DFT results

According to MACE-MPA-0 (machine-learned potential), Fe$_{2}$CoNi$_{9}$ intermetallic (Cmmm, No. 65) has a lowest zone-center optical phonon frequency (negative if imaginary) of 115.4 cm^-1.
At the PET-OMAD-S (machine-learned potential) level, PbZnCdSn2S5 (I4mm) shows a lowest zone-center optical phonon frequency (negative if imaginary) of -132.1 cm^-1.
According to SevenNet-0 (machine-learned potential), TlAgGe$_{2}$O$_{6}$ (R$\bar{3}$, No. 148) has a lowest zone-center optical phonon frequency (negative if imaginary) of 20.30 cm^-1.
According to GGA-PBEsol, In3GaAs4 (Cm) has a lowest zone-center optical phonon frequency (negative if imaginary) of 42.02 cm^-1.
At the WC level, Na$_{2}$MgSn intermetallic (P6$_{3}$/mmc, No. 194) (uniaxially strained by +2% along [0001], zero transverse strain) shows a lowest zone-center optical phonon frequency (negative if imaginary) of 54.52 cm^-1.
According to GGA-PBE, hexagonal TaB$_{2}$ (+1.5% (0001) biaxial strain) has a lowest zone-center optical phonon frequency (negative if imaginary) of 386.6 cm^-1.
At the SevenNet-l3i5 (machine-learned potential) level, Hf3Mo2CrN6 (P3m1) (remark: not the ground state) shows a lowest zone-center optical phonon frequency (negative if imaginary) of 42.39 cm^-1.
According to PET-OMAD-S (machine-learned potential), α-cristobalite SiO2 (P41212) has a lowest zone-center optical phonon frequency (negative if imaginary) of 38.58 cm^-1.
According to rigid-ion Morse (force field), barium strontium titanium oxide (Ba$_{2}$SrTi$_{3}$O$_{9}$) (P3m1, No. 156) (remark: doubtful) has a lowest zone-center optical phonon frequency (negative if imaginary) of 119.5 cm^-1.
At the r²SCAN level, w-BN (-3% (10$\bar{1}$0) biaxial strain) shows a lowest zone-center optical phonon frequency (negative if imaginary) of 488.1 cm^-1.
At the SevenNet-l3i5 (machine-learned potential) level, aluminum lead tantalum oxide (AlPb$_{2}$TaO$_{6}$) (Amm2, No. 38) shows a lowest zone-center optical phonon frequency (negative if imaginary) of 20.34 cm^-1.
At the DFT-LDA level, MgZnSe2 (P3m1) shows a lowest zone-center optical phonon frequency (negative if imaginary) of 50.92 cm^-1 and a one-third of the trace of the high-frequency dielectric tensor of 6.027.
According to GGA-PBE, cubic LuH$_{2}$ (-1% (111) biaxial strain) has a lowest zone-center optical phonon frequency (negative if imaginary) of 951.5 cm^-1.
At the MACE-MPA-0 (machine-learned potential) level, KLiTa2O6 (R32) shows a lowest zone-center optical phonon frequency (negative if imaginary) of -181.3 cm^-1.
According to GGA-PBEsol, barium lead titanium oxide (BaPbTi$_{2}$O$_{6}$) (Amm2, No. 38) (at the lattice parameters of BaPbSn$_{2}$O$_{6}$) has a lowest zone-center optical phonon frequency (negative if imaginary) of -197.2 cm^-1.
Experimentally, LuF3 (Pnma) at ambient pressure has an electronic permittivity of 2.367 (along b, 295 K, polarized infrared reflectance) and a refractive index of 1.525 (at 589 nm). At the GGA-PBEsol level, lutetium fluoride (LuF$_{3}$) (P$\bar{3}$m1, No. 164) (12 GPa) shows a lowest zone-center optical phonon frequency (negative if imaginary) of 145.3 cm^-1, a one-third of the trace of the high-frequency dielectric tensor of 2.484, a n$_{∞}$ (orientational average) of 1.576 and an extraordinary minus ordinary refractive index of 0.013.